DFT results

hexagonal Ru$_7$B$_3$ in P6$_3$mc, +2% biaxial strain in the (10-10) plane, other dimensions held / PBEsol / calculated band gap E$_g$ 0.00 eV [expt.: unstrained Ru7B3 (P63mc): band gap = 0 eV (a metal, no gap)]
V2SeS in C2/m, -0.75% uniaxial strain along [010] / PET-MAD-S 1.6 (machine-learned potential) / volume per atom 14.5 Å³/atom
trigonal Al$_3$As$_2$Sb in P3m1 / RPBE / isotropic aggregate V$_S$ 3.117 km s⁻¹ / θ$_D$ from the mean sound velocity 345.0 K
rhombohedral LiNbO$_3$ in R-3, R3 order with 57% unlike pairs / SevenNet-0 (machine-learned potential) / energy difference ΔE with respect to the R3c ordered configuration 93.62 meV per atom
tetragonal BaSn$_2$P$_2$ in I4/mmm / RPBE / near-Fermi-level density of states (DOS, window half-width ≈ 0.2 eV) 0.429 states/eV per atom
hcp Ru in P63/mmc, -0.8% biaxial strain in the (10-10) plane / GFN1-xTB (tight binding) / lowest optical phonon frequency at Γ (imaginary shown as negative) 162.3 1/cm
trigonal Al$_2$PAs in P3m1, at 2 GPa / PBE / calculated band gap E$_g$ 1.58 eV
trigonal W$_3$MoS$_2$Se$_6$ in P3m1, -3% uniaxial strain along [1-100], other dimensions held / PBE+D3(BJ) / average nearest-neighbor distance 2.471 Å / shortest W–neighbor distance in the first coordination shell 2.396 Å / longest W–X distance (X = first-shell neighbor) 2.535 Å
tetragonal CaSrSn$_2$O$_6$ in P4/mmm, at 3 GPa / BLYP (remark: doubtful) / m$_h$* (harmonic average over directions) 1.064 mₑ
tetragonal Y$_6$AlC$_2$Pb in P4/mmm, -2% biaxial strain in the (001) plane / LDA / unit-cell edge length a 4.707 Å / length of lattice vector c 9.677 Å / mass density 6.132 g/cc / average nearest-neighbor distance 2.562 Å / shortest Y–neighbor distance in the first coordination shell 2.354 Å / longest Y–X distance (X = first-shell neighbor) 2.430 Å
tetragonal RbLaSn$_2$O$_6$ in P4/mmm, +0.75% biaxial strain in the (100) plane / PBEsol / length of lattice vector c 8.249 Å / mass density 6.759 g/cc / average nearest-neighbor distance 2.202 Å / shortest Rb–neighbor distance in the first coordination shell 2.882 Å / longest Rb–X distance (X = first-shell neighbor) 3.129 Å / out-of-plane strain ε$_⊥$ for the (100) orientation -0.443 %
monoclinic NiAu in C2/m, -2% biaxial strain in the (100) plane / PBEsol / unit-cell edge length a 9.437 Å / cell length b 2.711 Å / length of lattice vector c 4.392 Å / mass density 15.83 g/cc / average nearest-neighbor distance 2.512 Å / shortest Ni–neighbor distance in the first coordination shell 2.438 Å
orthorhombic TaNiAl in Amm2 / PBE / calculated band gap on the k-point mesh, which may exceed the true gap (0 if below 0.1 eV) 0.00 eV
cubic SrZrO$_3$ in Pm-3m / HSEsol / calculated band gap E$_g$ 4.84 eV
Sc3AlN4 in R-3m, +1% uniaxial strain along [11-20] / PBEsol / strain energy E$_s$ 1.167 meV per atom / uniaxial tensile stress (negative in compression) 3.739 GPa
tetragonal RbScFeN$_2$ in P-4m2 / PBE (remark: not the ground state) / near-Fermi-level density of states (DOS, window half-width ≈ 0.2 eV) 0.421 states/eV per atom / spin polarisation in the vicinity of the Fermi level -49.46 % / largest local spin magnetic moment μ$_{spin}$ 2.153 Bohr magnetons
orthorhombic Ga$_2$PAs in Ima2 / SevenNet-0 (machine-learned potential) / formation enthalpy -0.39 eV per atom
hexagonal InSi$_2$N in P6$_3$/mmc / MACE-MPA-0 (machine-learned potential) (remark: doubtful: it relaxed to a cell whose proportions differ from the given one's by over 8%; without LO-TO splitting) / highest phonon wavenumber at q = 0 (without LO–TO splitting) 270 1/cm
orthorhombic Hf$_3$NbO$_8$ in Pmm2 / PBEsol / volume per atom 10.8 Å³/atom
tetragonal NaLaZr$_2$O$_6$ in P4/mmm / PBE / calculated band gap E$_g$ 3.16 eV
rock-salt MnSe / HSE06 (remark: not the ground state) / magnetization M 2.50 μ_B/atom
orthorhombic Ta$_2$Mo$_3$Co$_3$ in Amm2 / PET-OMat-S (machine-learned potential) / formation enthalpy 0.13 eV per atom
rhombohedral Cu$_3$Zn$_2$ in R-3m / PET-MAD-S 1.6 (machine-learned potential) / incompressibility 110 GPa
tetragonal SnTe$_2$ in I-42d / PBEsol / formation enthalpy -0.04 eV per atom